Computed values

1. L21 InCu2Er: TM density of electronic states g(E) within roughly 0.4 eV on either side of the Fermi level 1.296 states/eV per atom, spin polarization around the Fermi energy -71.00 %, maximum local spin moment 2.778 μB
2. In8TeSeS2 (No. 8): MS-B86bl (remark: doubtful: it includes the strain energy of another functional's geometry) ΔH_f -0.20 eV atom⁻¹
3. HfIn2MgO6 (No. 146), neutral Mg vacancy, periodic cell with 40 atoms: HLE16 total spin magnetic moment of the cell 2 μB, maximum local spin moment 0.402 μB
4. Sr4NaB3N6 (No. 229), neutral interstitial B, 28 atoms per supercell, pure elements as reference: r2SCAN meta-GGA formation energy E_f 3.51 eV
5. Al5Co2(11-20) surface (No. 166), d_slab = 5.5 Å: DFT (PBEsol) WF 4.27 eV
6. RhCrTi2 (No. 123): WC density of electronic states g(E) within roughly 0.4 eV on either side of the Fermi level 0.830 states/eV per atom
7. Au12ZnCu3 (Im-3m): DFT (PBEsol) ΔH_f -0.06 eV atom⁻¹
8. Hf3WC4 (C2/m), (010) surface, 4.8 Å film: r2SCAN meta-GGA surface energy per unit area 3.54 J/m2
9. RhTa2C (No. 166), substitutional Mo on the Ta site, substituted fraction x = 1/14: PET-OMAD-S (machine-learned potential) ΔE_sub 0.89 eV
10. MnSr3N3(0001) surface (No. 176), d_slab = 13.0 Å: HISS magnetic moment 0.17 μ_B/atom
11. MnHf4(110) surface (No. 87), d_slab = 10.9 Å: r2SCAN+rVV10 surface energy per unit area 1.98 J/m2
12. rhombohedral holmium oxide fluoride: DFT (PBEsol) lattice parameter along the a axis 3.774 Å, lattice parameter c 18.81 Å, crystal density 8.584 g/cc, mean NN distance 2.295 Å, minimum nearest-neighbour distance 2.234 Å; vs measured: a = 3.804, c = 18.935 Å (powder X-ray diffraction); HoOF (phase not stated): density 8.4 g/cm³
13. VNbO5 (No. 31), substitutional Mo on the Nb site, dopant: Mo, 12.5%: PBEsol+DMFT maximum PM-phase persistent d-shell moment 0.976 μB, instantaneous d-shell moment (maximum over sites) 1.647 μB
14. Hg2Cs2Br2ICl3 (No. 6): GAM (remark: doubtful) harmonic average of the effective mass of holes over crystal directions 2.816 m₀
15. ScCoC2 (P4/nmm), (100) surface, 8.3 Å film: r2SCAN meta-GGA mean NN distance 1.740 Å, film thickness measured between the outermost atomic centers 6.745 Å, minimum nearest-neighbour distance 1.334 Å
16. InZn3Pd4Sr2 (No. 115), neutral Sr vacancy, periodic cell with 30 atoms: r2SCAN meta-GGA avg. 1NN radial relaxation around the defect (+ outward, − inward) -0.022 Å, maximum host-atom displacement 0.112 Å
17. PuOBr (plutonium(III) oxybromide) (No. 129), (100) surface, d_slab = 4.0 Å: HSE06 hybrid DFT (remark: doubtful: it includes the strain energy of another functional's geometry) surface energy per unit area 0.30 J/m2
18. ordered Si0.5Ge0.375Sn0.125 (No. 5), substitutional Pb on the Sn site, substituted fraction x = 1/6: HSE06 hybrid DFT theoretical widest gap in the density of states around E_F 0.365 eV, theoretical E_LUMO − E_HOMO 0.365 eV
19. ordered Hf0.8Zr0.2Se2 (No. 12), ultrathin sheet, 2-layer slab: HSE06+D3 E_vac − E_VBM 6.09 eV
20. LuNbO4 (lutetium orthoniobate) (No. 12), (001) surface, d_slab = 6.7 Å: HISS+SOC conduction band minimum below the vacuum level 3.22 eV
21. Au3Pt (No. 187), substitutional Co on the Pt site, substituted fraction x = 1/9: r2SCAN meta-GGA (remark: doubtful: the run may have ended in a false, metastable or unconverged electronic or spin state) spin polarization around the Fermi energy -8.59 %, total spin magnetic moment of the cell 2.86 μB, maximum local spin moment 2.378 μB
22. TiGe3O8 (P2/m), neutral Ti vacancy, 48-atom cell: r2SCAN+D3(BJ) (remark: doubtful: the moment doesn't fit the electron count, so bands are partly filled on this k-mesh) total spin magnetic moment of the cell 3.889 μB, maximum local spin moment 0.730 μB
23. In2AuAgMg2Te6 (No. 1): AK13 (remark: doubtful) harmonic average of the effective mass of holes over crystal directions 0.679 m₀
24. WTa4(100) surface (No. 87), d_slab = 10.9 Å: r2SCAN+SOC theoretical energy gap 0.00 eV
25. wolframite-type FeVO4 (P2/c), (001) surface, 9.5 Å film: DFT-LDA (remark: not the ground state; doubtful: it includes the strain energy of another functional's geometry) surface energy per unit area 1.24 J/m2
26. AuPdTi3Zr (No. 139): PET-OMat-S (machine-learned potential) (remark: doubtful: it relaxed to a cell whose proportions differ from the given one's by over 8%) volume 17.8 Å3/atom
27. VWIrRh5 (Amm2): DFT (PBEsol) longitudinal sound velocity v_l (polycrystalline) 6.122 km s⁻¹, isotropic aggregate V_S 3.407 km s⁻¹, θ_D^el 472.9 K
28. Ir2Si (Pnma), Ga substituting for Si, 1 in 8: HSE06 hybrid DFT ΔE_sub 0.85 eV
29. Ni4HfMg (No. 216), neutral antisite Ni on the Mg sublattice, 24 atoms per supercell, pure elements as reference: AM05 (remark: doubtful: it includes the strain energy of another functional's geometry) formation energy E_f -0.01 eV
30. GaCu2AuTe4 (No. 38): HSE06 hybrid DFT density of electronic states g(E) within roughly 0.4 eV on either side of the Fermi level 0.352 states/eV per atom
31. Cu2HgGeS3Te (Cm), (010) surface, 11.9 Å film: HISS+SOC E_vac − E_VBM 6.43 eV
32. Cd4SSe2Te (No. 28), neutral antisite Te on the Se sublattice (site 1 of 2), 32 atoms per supercell, pure elements as reference: r2SCAN meta-GGA formation energy E_f 0.51 eV